We ran DFT (r2SCAN) on ε-NbN and found that its shear modulus is 221 GPa and its Young's modulus (Y) is 543 GPa. Experiment gives NbN (hexagonal epsilon, P63/mmc) a shear modulus of 201 GPa (ceramic, 300 K, ultrasonic measurements). Experiment gives NbN (hexagonal) a Young's modulus of 480 GPa.
When V2Be3Si in P63/mmc is calculated with DFT (r2SCAN), the shear modulus is 173 GPa and the Young's modulus (Y) is 395 GPa.
When tetragonal Ti₃Si₂ in P4/mbm is calculated with DFT (r2SCAN), the shear modulus is 113 GPa and the Young's modulus (Y) is 271 GPa.
When hexagonal Hf₂WC₃ in P6₃/mmc is calculated with DFT (r2SCAN), the shear modulus is 216 GPa and the Young's modulus (Y) is 520 GPa.
When hexagonal ordered Ta₀.₅Nb₀.₅N in P6̄m2 is calculated with DFT (r2SCAN), the shear modulus is 244 GPa and the Young's modulus (Y) is 592 GPa.
We ran DFT (r2SCAN) on cubic TiV in Pm3̄m and found that its shear modulus is 61 GPa and its Young's modulus (Y) is 156 GPa.
When tetragonal ordered ZnTe₀.₂₅S₀.₇₅ in I4̄2m is calculated with DFT (r2SCAN), the shear modulus is 32 GPa and the Young's modulus (Y) is 84 GPa.
When hexagonal Ba₂CdSiF₂ in P6₃/mmc is calculated with r²SCAN+rVV10, the shear modulus is 30 GPa and the Young's modulus (Y) is 76 GPa.